[PBE+U] RhVSr3O6 (space group R-3c, #167): formation energy from the elements = -2.6 eV/atom
[SevenNet-l3i5 (machine-learned potential)] Ga2CO (space group P3m1, #156): cell volume per atom = 13 A^3/atom
[revPBE] ScPd3 (space group Pm-3m), on the lattice of LaPd3 (remark: doubtful): density of states within about 0.2 eV of the Fermi energy = 0.603 states/eV per atom
[rev-vdW-DF2] WTaSe2Te2 (space group P3m1, #156): cell volume per atom = 24 A^3/atom
[rVV10] PbCdSe2 (space group P4mm, #99): density of states within about 0.2 eV of the Fermi energy = 0.181 states/eV per atom, avg. Fermi velocity vF = 5.239 10⁵ m/s
[PET-MAD-S 1.6 (machine-learned potential)] wurtzite InN (space group P63mc, #186), -1% axial strain in the [0001] direction: cell volume per atom = 15 A^3/atom; vs observed: unstrained InN (P63mc): volume = 15.39 Å³/atom (diffraction)
[HSE] AlGa2As3 (space group P3m1, #156), in the unit cell of Ga2AlP3: computed bandgap energy = 1.8 eV
[optB88-vdW] theta-Al2O3 (space group C2/m), at 2.5 GPa: electron effective mass m* = 0.39 m0
[GGA-PBEsol] SnPbS2 (space group Fd-3m, #227): formation energy from the elements = -0.5 eV/atom
[r²SCAN] Pb3Zr2SnO9 (space group Pm): formation energy from the elements = -2.4 eV/atom
[r²SCAN+rVV10] Ni3Co3FeMn (space group Pmmm, #47) (remark: doubtful: it includes the strain energy of another functional's geometry): formation energy from the elements = 0.0 eV/atom
[PET-OMAD-S (machine-learned potential)] TiTa4NbC6 (space group Cm), -4.5% uniaxial strain along [010]: strain energy Es = 27.36 meV atom⁻¹, applied uniaxial stress (σ > 0 for tension) = -18.72 GPa